Simulation summary

In the lab, Sn2P2Se6 (Pc) shows a band gap of 2.0 eV (77 K). With hybrid DFT (HSE06), we obtain for tin selenohypodiphosphate (Sn2P2Se6) (R-3, no. 148) a theoretical band gap of 1.68 eV.
With DFT (r2SCAN), we obtain for the (10-11) surface of AlTaN2 (P63/mmc) a surface energy of 2.59 J/m2.
Calculations on HgAl2Te4 (I-4, no. 82) with r²SCAN+rVV10 yield a formation energy of -0.46 eV/atom.
With DFT (r2SCAN), we obtain for LuCuAsO (P4/nmm, no. 129) a bulk modulus of 92 GPa.
With G0W0 with the Wannier-Mott model (from r²SCAN), we obtain for SrHg3Ti4O12 (R-3, no. 148) (remark: with the binding by the Wannier-Mott model) a theoretical optical gap by G0W0 and the Bethe-Salpeter equation of 3.48 eV and an energy of the lowest direct exciton by G0W0 and the Bethe-Salpeter equation of 3.48 eV.
With phonons at Γ and the response to a field (r²SCAN+rVV10), we obtain for NaSrHgBi (P42/mmc, no. 131) a polar phonon's effective energy of 8 meV.
Calculations on ReIr (P-6m2, no. 187) with DFT (r2SCAN) yield a bulk modulus of 398 GPa.
With r²SCAN+U+rVV10, we obtain for CsNaFe2Si2O8 (P21) a formation energy of -2.39 eV/atom.
Calculations on KTl3Cu4O4 (C2) with r²SCAN+U, without spin-orbit coupling, over all directions yield a mean electron effective mass of 0.45 m_e.
Calculations on V2Mo2O11 (P1, no. 1) with r²SCAN+U yield a formation energy of -2.04 eV/atom.
With r²SCAN+rVV10, we obtain for MgSc4Te4Se (R3m) a formation energy of -1.33 eV/atom.
Calculations on ZnAl2C2 (I-42d, no. 122) with DFT (r2SCAN) yield a theoretical least direct gap of 0.88 eV.
With DFT (r2SCAN), we obtain for Mg4B6O12Te (I-43m) a formation energy of -2.60 eV/atom.
Calculations on InPb3Bi (Cm, no. 8) with PBEsol with the coupling to phonons, with spin-orbit coupling yield a Sommerfeld coefficient γ, with spin-orbit coupling of 16.82 mJ/(mol K²).
Calculations on RuOsTe2S2 (Pc, no. 7) with hybrid DFT (HSE06) yield a theoretical band gap of 0.71 eV.
Calculations on the (10-17) surface of Ti2InN (R-3m, no. 166) with DFT (r2SCAN) yield a work function of 3.63 eV.